DFT results

Calculations on HgS (P3m1, #156) with HISS+SOC yield a calculated band gap of 0.80 eV. When HgS (P3121) is measured, the band gap is 2.1 eV (red form).
With HSE06, we obtain for CdGd3O (R-3m, #166) a calculated band gap of 0.00 eV.
Calculations on In4GaP3As2 (Imm2, #44) with HSE06 yield a calculated smallest direct gap of 0.956 eV and a median energy of the optical transitions of 4.619 eV.
With PET-MAD-S 1.6+D3(BJ) (machine-learned potential), we obtain for Mg2STe (I-42d, #122) a volume of 27.2 Å³ per atom.
Calculations on C28Cl14O6 (P21/c) with PBEsol+D3 yield a mean electron effective mass of 5.80 electron masses.
With r²SCAN, we obtain for BeCd6Te7 (R3, #146) a lowest optical phonon at the zone centre (negative if imaginary) of 39.01 cm⁻¹.
Calculations on chalcopyrite CuAlS2 (-1% equibiaxial strain in (110)) with r²SCAN yield an onset of strong absorption (10 per μm) of 3.444 eV, a reflectance at 589 nm of 20.74 %, a refractive index at 589 nm of 2.672, an extinction coefficient at 589 nm of 0.000, a refractive index at 193 nm of 2.658 and an extinction coefficient at 193 nm of 1.004. As measured, unstrained CuAlS2 (chalcopyrite, I-42d) has a refractive index of 2.4.
Calculations on SrAgCl6 (R-3m, #166) with SevenNet-0 (machine-learned potential) yield a volume of 29.2 Å³ per atom.
Calculations on TaMo2S3Se3 (Cm) with mBEEF (remark: doubtful: it includes the strain energy of another functional's geometry) yield a formation energy of -0.68 eV per atom.
Calculations on CeCoSi (P4/nmm, #129) with PBEsol (remark: doubtful) yield a density of states within about 0.2 eV of the Fermi level of 1.626 states/eV per atom.
Calculations on C4H8N10O8 (P-1) (at 1.5 GPa) with r²SCAN+D3(BJ) yield a calculated band gap of 2.79 eV.
Calculations on Ag2Sn3GeAs6 (P1, #1) with PBEsol yield a calculated band gap of 0.00 eV.
Calculations on C16H24B2P2 (P-1) (at 2 GPa) with HISS yield a calculated smallest direct gap of 5.237 eV and a hole mass (harmonic mean over directions) of 1.653 m_e.
With HSE06, we obtain for Ta2WVTe8 (P3m1, #156) (+0.8% equibiaxial strain in (0001)) (remark: doubtful: the k-mesh, or the interpolation on it, may be too coarse) a net magnetic moment of 0.17 μB per atom.
Calculations on CaTiF6 (Fm-3m, #225) (+1% equibiaxial strain in (001)) with r²SCAN (remark: doubtful) yield a mean electron effective mass of 5.28 electron masses.
With r²SCAN+SOC, we obtain for In3AlNAs3 (P3m1) (-1.2% biaxial strain in the (0001) plane) an energy relative to the unstrained cell of 3.069 meV/atom and a mean in-plane stress, positive in tension of -1.744 GPa.
With r²SCAN, we obtain for zinc-blende SiGe (F-43m) (remark: without LO-TO splitting) a highest zone-center phonon frequency of 416 cm⁻¹. In the lab, Si0.5Ge0.5 (diamond-type random alloy, Fd-3m) shows a highest zone-centre phonon of 490 cm⁻¹ (film, 300 K, Raman scattering).
With PBEsol, we obtain for GaBPAs (R3m, #160) a lowest optical phonon at the zone centre (negative if imaginary) of 97.32 cm⁻¹.
With r²SCAN, we obtain for Zr3Ga4 (Immm, #71) a formation energy of -0.67 eV per atom.
With CHGNet 0.3.0+D3(BJ) (machine-learned potential), we obtain for laitakarite (Bi4Se3) (+1% equibiaxial strain in (10-10)) a volume of 29.9 Å³ per atom. When unstrained Bi4Se3 (R-3m) is measured, the volume is 30.08 Å³/atom (diffraction).
Calculations on Ca2LuRuO6 (P4/mmm) with r²SCAN yield a density of states within about 0.2 eV of the Fermi level of 0.176 states/eV per atom and a largest spin moment on one atom of 1.967 μB.
Calculations on HfNb2In (P4/mmm, #123) with PBEsol yield a density of states within about 0.2 eV of the Fermi level of 0.955 states/eV per atom.
With Stillinger-Weber (force field), we obtain for CdZn7S5Se3 (P3m1, #156) a shear modulus (Hill average) of 34.50 GPa, a Young's modulus (Hill average) of 90.48 GPa, an elastic constant C11 of 121.8 GPa, an elastic constant C12 of 56.32 GPa, an elastic constant C13 of 55.30 GPa and an elastic constant C33 of 143.4 GPa.
With r²SCAN-L, we obtain for HgZn5S4Te2 (R3, #146) a formation energy of -0.66 eV per atom.